First-principles data

crystal	symmetry	functional	remark	result	observed
ScVO4	P2/c, monoclinic	MN15-L	-	calculated energy gap 2.72 eV	ScVO4 (I41/amd): optical gap 3.49 eV (77 K, lowest band of the luminescence excitation spectrum)
BaTa2O6	C2/m	r²SCAN	-	calculated energy gap 4.52 eV	BaTa2O6 (orthorhombic): band gap 4.1 eV
SrCa2SnO	P4/mmm	vdW-DF-cx	without LO-TO splitting	highest-frequency Γ mode without LO–TO splitting 327 cm-1	-
WVSe2Te2	P3m1, trigonal	SCAN+rVV10	-	E_f -0.41 eV per atom	-
Fe4Ir	I4/m, tetragonal	PBEsol+SOC	-	DOS near E_F (about ±0.2 eV) 0.823 states/eV per atom; largest single-site spin moment (m_max) 2.570 Bohr magnetons; maximum magnitude of the site-projected orbital moment 0.094 Bohr magnetons	-
HfAuSn	F-43m	optB88-vdW	-	volume 22.9 A^3/atom	-
NbW3	P4/mmm, tetragonal	OFR2	-	volume 16.1 A^3/atom	-
MoCo8	I4/mmm, tetragonal	PBEsol	-	single-crystal elastic constant C13 204.8 GPa; single-crystal elastic constant C33 350.2 GPa; single-crystal elastic constant C44 175.4 GPa; largest single-site spin moment (m_max) 1.288 Bohr magnetons; VRH Poisson's ratio 0.289; longitudinal sound velocity v_l (polycrystalline) 6.506 km/s	-